First-principles data

[PBE+D3(BJ)] Al2AsP (R3m): hole mass (harmonic mean over directions) = 0.287 m_e
[rev-vdW-DF2] 1T-FeCl2 (P-3m1), -3% biaxial strain in the (0001) plane, other dimensions held: net magnetic moment = 1.33 μB per atom [experiment: unstrained FeCl2 (R-3m): saturation moment per atom = 1.467 μB (single crystal, in a saturating field, 4.2 K, saturation magnetisation above the metamagnetic transition)]
[MACE-MPA-0 (machine-learned potential)] Zn2LaTaN4 (I-4m2, #119): formation energy = -0.58 eV per atom
[PET-OMat-S+D3(BJ) (machine-learned potential)] wurtzite CdSe, uniaxial [0001] strain of +1%: lowest optical phonon at the zone centre (negative if imaginary) = 33.43 cm⁻¹
[SCAN] InBNSb (R3m, #160): density of states within about 0.2 eV of the Fermi level = 0.115 states/eV per atom
[GGA-PBEsol] Co3Pd2Ni2 (R3m, #160): density of states within about 0.2 eV of the Fermi level = 1.349 states/eV per atom, spin polarisation near the Fermi level = -72.71 %, largest spin moment on one atom = 1.812 μB
[LDA] Hf2Pb3C3Sn2 (R3m, #160), at 6 GPa: lattice constant a = 3.379 Å, lattice constant c = 58.30 Å, density = 10.82 g/cm³, mean distance to the nearest neighbour = 2.338 Å, shortest distance from Pb to its first shell of neighbours = 2.157 Å, longest distance from Pb to its first shell of neighbours = 2.217 Å
[LAK] ordered TiGe0.5Si1.5 (C222, #21), under +1.8% shear between [010] and [001]: density of states within about 0.4 eV of the Fermi level = 0.336 states/eV per atom, energy relative to the unstrained cell = 1.230 meV/atom, shear stress = 1.480 GPa
[PET-MAD-S 1.6 (machine-learned potential)] Ti2ZrMoC4 (P2/m, #10): formation energy = -0.77 eV per atom
[r²SCAN] SnSi11 (P-4m2, #115), +3% equibiaxial strain in (001): lowest optical phonon at the zone centre (negative if imaginary) = 74.45 cm⁻¹
[GGA-PBEsol] WNbO4 (Cmmm, #65), +3% equibiaxial strain in (001) (remark: without LO-TO splitting): highest zone-center phonon frequency = 615 cm⁻¹
[PET-OMat-S (machine-learned potential)] Cu3AsS4 (Pmn21): volume = 18.6 Å³ per atom [experiment: volume = 18.46 Å³/atom (diffraction)]
[GW (G₀W₀@PBE)] W3MoS8 (P-6m2): calculated band gap = 1.38 eV [experiment: Mo0.25W0.75S2 (alloy, P63/mmc): band gap = 2.27 eV (1 layer, 300 K, scanning tunnelling spectroscopy)]
[LDA] MoSi2C3 (P3m1, #156): volume = 10.9 Å³ per atom
[GGA-PBEsol] BaY2Zr (P-6m2): lowest optical phonon at the zone centre (negative if imaginary) = 19.76 cm⁻¹
[r²SCAN] Y2GaAlN4 (P2/m), on the lattice of Y2ScAlN4 (remark: without LO-TO splitting): highest zone-center phonon frequency = 591 cm⁻¹
[MACE-MPA-0 (machine-learned potential)] hcp Ru (P63/mmc), at 4 GPa: elastic constant C44 = 194.2 GPa [experiment: Ru (P63/mmc) at ambient pressure: C44 = 189.1 GPa]
[MS2] HfWTaC3 (P3m1, #156) (remark: doubtful: it includes the strain energy of another functional's geometry): formation energy = -0.46 eV per atom
[GGA-PBEsol] Ge3Si3N8 (R3), -1.6% biaxial strain in the (10-10) plane: mean electron effective mass = 0.40 electron masses
[GGA-PBE] HoFe6Sn4Ge2 (P6/mmm): volume = 16.3 Å³ per atom
[HSE06@PBE] ordered KAgSe0.5Te0.5 (P4mm, #99), uniaxial [001] strain of +0.8%: calculated smallest direct gap = 1.413 eV
[GGA-PBEsol] beta-Si3N4 (P6_3/m, #176): energy relative to the Fd-3m structure = -77.69 meV/atom
[GGA-PBE] CuPt-type GaAs0.5Sb0.5, uniaxial [1-100] strain of -2%: mean transverse strain = 0.475 %
[HSE06@PBE] HfSSe, 2D slab, biaxially strained in plane by +0.5%: calculated smallest direct gap = 2.593 eV
[PET-OMat-S (machine-learned potential)] CoPtAl (P3m1) (remark: without LO-TO splitting): highest zone-center phonon frequency = 347 cm⁻¹
[HSE06@PBE] AlBP2 (P3m1), +2% biaxial strain in the (0001) plane, other dimensions held: calculated band gap = 1.45 eV
[GGA-PBEsol] CrMoCN (P-6m2, #187): density of states within about 0.2 eV of the Fermi level = 0.373 states/eV per atom
[r²SCAN] GaAl3N4 (Pm), +1% biaxial strain in the (010) plane: static dielectric constant = 8.7
[GGA-PBEsol] hcp Al (P6_3/mmc, #194) (remark: doubtful): mean Fermi velocity = 14.73 10⁵ m/s
[r²SCAN] GeSi5C5Sn (Pm, #6), +2% equibiaxial strain in (001): density of states within about 0.4 eV of the Fermi level = 0.095 states/eV per atom
[PBE+D3(BJ)] BiSe3 (P4/mmm, #123): volume = 25.4 Å³ per atom
[r²SCAN] K2SnBr6 (P4/mnc, #128): mean electron effective mass = 0.50 electron masses